Calculated properties

Within optB86b-vdW, CoCuAl₃ (space group P3m1, #156) is found to have a DOS near E_F (about ±0.2 eV) of 0.273 states/eV per atom.

A (001)-oriented film of TiSi₂ (film thickness ~11 Å) was studied in PBEsol, where its DOS near E_F (about ±0.2 eV) equals 0.586 states/eV per atom.

CoPdGe2 (space group Pmn21) was studied in revPBE, where its DOS near E_F (about ±0.2 eV) equals 0.369 states/eV per atom.

TaRu₂Al(110) (space group P4/mmm, #123) (4.4-Å-thick slab) was studied in LDA, where its DOS near E_F (about ±0.2 eV) equals 0.938 states/eV per atom.

Within r2SCAN, TiWGe₂Si₂(110) (space group F222, #22) (8.2-Å-thick slab) is found to have a DOS near E_F (about ±0.2 eV) of 0.523 states/eV per atom.

Within vdW-DF, the (101) surface of CaFe2P2 (space group I4/mmm) (10.7 Å film) (remark: doubtful) is found to have a DOS near E_F (about ±0.2 eV) of 0.842 states/eV per atom.

TaRe(100) (space group Cmmm, #65) (9.4-Å-thick slab) was studied in PBE, where its DOS near E_F (about ±0.2 eV) equals 0.862 states/eV per atom.

Within PBE, Zr₂CN(101̄0) (space group R3̄m, #166) (5.7-Å-thick slab) is found to have a DOS near E_F (about ±0.2 eV) of 0.595 states/eV per atom.

Within PBE, hcp Ru(101̄0) (space group P6₃/mmc, #194) (14.0-Å-thick slab) is found to have a DOS near E_F (about ±0.2 eV) of 1.233 states/eV per atom.

Hf2Zr2CN3 (space group P-3m1) was studied in LDA, where its DOS near E_F (about ±0.2 eV) equals 0.273 states/eV per atom.

RuCo₃Ni₂(110) (space group Pmmm, #47) (8.1-Å-thick slab) was studied in LDA, where its DOS near E_F (about ±0.2 eV) equals 1.555 states/eV per atom, its near-E_F spin polarization equals -20.28 % and its maximum local spin moment equals 1.664 μB.

Within LDA, Pd₂GeSi(100) (space group Pmn2₁, #31) (5.2-Å-thick slab) is found to have a DOS near E_F (about ±0.2 eV) of 0.373 states/eV per atom.

WMoC₂(112̄0) (space group P6̄m2, #187) (4.3-Å-thick slab) was studied in r2SCAN, where its DOS near E_F (about ±0.2 eV) equals 0.614 states/eV per atom.

NiPdSi₂(100) (space group Pmn2₁, #31) (8.5-Å-thick slab) was studied in AM05, where its DOS near E_F (about ±0.2 eV) equals 0.411 states/eV per atom.

Within PBEsol, the (110) surface of Nb2Cr2CN (space group P4mm) (6.4 Å film) (remark: doubtful) is found to have a DOS near E_F (about ±0.2 eV) of 0.631 states/eV per atom.

Within PBE+D3(BJ), Li₂ZnGe(110) (space group F4̄3m, #216) (4.3-Å-thick slab) (remark: doubtful) is found to have a DOS near E_F (about ±0.2 eV) of 0.124 states/eV per atom.

CoCu (space group P6̄m2, #187) was studied in PBE, where its DOS near E_F (about ±0.2 eV) equals 0.977 states/eV per atom, its average Fermi velocity equals 3.202 10⁵ m/s, its near-E_F spin polarization equals -64.68 % and its maximum local spin moment equals 1.596 μB.

dhcp Co(0001) (space group P6₃/mmc, #194) (9.9-Å-thick slab) was studied in r2SCAN, where its DOS near E_F (about ±0.2 eV) equals 0.686 states/eV per atom, its near-E_F spin polarization equals -62.23 % and its maximum local spin moment equals 1.881 μB.

Within PBE, D03 Fe₃Ga is found to have a DOS near E_F (about ±0.2 eV) of 0.947 states/eV per atom, an average Fermi velocity of 2.712 10⁵ m/s, a near-E_F spin polarization of -47.56 % and a maximum local spin moment of 2.333 μB. In the lab, it shows an ordered moment of 2.5 μB (for Fe).

A (110)-oriented film of NbC (film thickness ~13 Å) was studied in PBEsol, where its DOS near E_F (about ±0.2 eV) equals 0.444 states/eV per atom.

Li2PdGa (space group F-43m) was studied in WC, where its DOS near E_F (about ±0.2 eV) equals 0.358 states/eV per atom and its average Fermi velocity equals 8.595 10⁵ m/s.

Within r2SCAN, L10 PdAu(110) (12.0-Å-thick slab) (remark: doubtful) is found to have a DOS near E_F (about ±0.2 eV) of 0.621 states/eV per atom.

Within PBEsol, LiBi (space group P4/mmm, #123) (remark: doubtful) is found to have a DOS near E_F (about ±0.2 eV) of 0.321 states/eV per atom.

Within PBE+D3, KTl₂Bi (space group Fm3̄m, #225) (remark: doubtful) is found to have a DOS near E_F (about ±0.2 eV) of 0.140 states/eV per atom.